DFT results

1. O4 Ti1 Zn2 (P4_322): r2SCANh theoretical Eg 3.79 eV [measured: O4 Ti1 Zn2 (cubic inverse spinel, Fd-3m): optical gap = 3.44 eV (direct Tauc plot, phase assigned within multiphase powder, diffuse reflectance Tauc plot)]
2. Bi5 Cu1 S8 (C2): r2SCAN D_calc 6.54 g/cc, E_compound − E_competing phases 10 meV atom⁻¹, cohesion energy 3.16 eV atom⁻¹
3. B2 Ce1 Ni1 O6 (R-3): r2SCAN+U, with faces that a learned potential relaxed and DFT didn't 5 nm particle formation energy from slabs optimized with a machine learning potential rather than DFT -2.605 eV atom⁻¹
4. spinel CoFe2O4, start: r²SCAN+U: G₀W₀@r2SCAN+U Eg (G₀W₀ on r²SCAN+U) 1.76 eV, smallest same-spin direct gap from G0W0 on top of r²SCAN+U 2.78 eV, conduction band edge spin splitting (G0W0 on r2SCAN+U) 2.14 eV, exchange splitting of the valence band maximum from G₀W₀ on top of r²SCAN+U 1.02 eV
5. Cu23 Na1 Se32 Ta8 (P-42m): r2SCANh magnetization M 0.00 μ_B/atom
6. Ruddlesden–Popper Sr3Ti2O7 (I4/mmm): a search for hops corrected in HSE06 (with a learned potential, which alone relaxed some or all structures) copper interstitial migration energy along the most favorable pathway (HSE06) 0.207 eV
7. Ag1 N1 Sc3 (I4/mcm): r2SCAN mean atomic volume 17.1 Å^3/atom
8. Sr2LaAu3 (Cmmm): r2SCAN magnetization M 0.00 μ_B/atom
9. Ga3 Ru1 Zr2 (P6_3/mmc): r2SCAN+rVV10 D_calc 8.25 g/cc, E_compound − E_competing phases 25 meV atom⁻¹, cohesion energy 5.29 eV atom⁻¹, density of states at the Fermi level 0.52 per eV per atom
10. CaIrO3-type MgGeO3, (0 1 1) face: r2SCAN surface energy σ 1.22 J/m2
11. Ca2 Cu3 Ge5 (Ibam), (0 0 1) face: r2SCAN surface energy σ 0.82 J/m2
12. Pd1 Pt2 Ta1 (Pmmn): r2SCAN average formation energy E_f for a vacancy set 1.80 eV
13. Zr3Zn3N (Fd-3m), interstitial O: r2SCAN interstitial oxygen binding energy 5.44 eV, V(host + one O atom) − V(host) 0.6 Å^3, ΔM_tot of the cell on adding one O atom 1.31 μ_B
14. 2H-TaTe2: rev-vdW-DF2 enthalpy of formation -0.31 eV atom⁻¹
15. As8 O32 Sn1 Sr3 Zr4 (C2), nonmagnetic calculation: r2SCANh enthalpy of formation -2.27 eV atom⁻¹
16. C4 Nb1 Ti5 (C2/m), interstitial nickel: r2SCAN interstitial nickel binding energy -1.69 eV, V(host + one Ni atom) − V(host) 9.4 Å^3, ΔM_tot of the cell on adding one Ni atom -0.46 μ_B
17. Hf4TaRu5 (P4/mmm), (111) surface: r2SCAN surface energy σ 2.53 J/m2
18. wolframite-type ScNbO4: G₀W₀@r2SCAN, before the exciton theoretical G0W0 band gap without excitonic effects 5.57 eV
19. C3 Cr2 Nb2 (Cmcm): r2SCAN, harmonic lowest Γ-point optical phonon frequency (r2SCAN, negative if imaginary) -33 1/cm, ω_max(Γ) (r2SCAN, no LO-TO splitting) 698 1/cm, r2SCAN minimum phonon frequency ω_min over cell-doubling modes (< 0 if imaginary) -104 1/cm, largest imaginary phonon frequency (r2SCAN, given as negative, 0 if none) -104 1/cm, upper limit of the r2SCAN phonon spectrum 702 1/cm
20. Er2 Mg1 Te4 (Fd-3m), (1 0 0) face: r2SCAN+rVV10 (remark: may be polar) surface energy σ 0.65 J/m2
21. Nb3SeI3Cl4 (P3m1): G₀W₀@r2SCAN theoretical G₀W₀ gap 1.59 eV
22. α-Ag3VO4: r2SCAN mean atomic volume 14.4 Å^3/atom [measured: volume = 14.58 Å³/atom (100 K, diffraction)]
23. Na2W3O9 (P-3m1): r2SCAN magnetization M 0.00 μ_B/atom
24. Au1 Bi15 Ge16 Te48 (C2): r2SCAN+rVV10 D_calc 6.51 g/cc, E_compound − E_competing phases 11 meV atom⁻¹, cohesion energy 3.01 eV atom⁻¹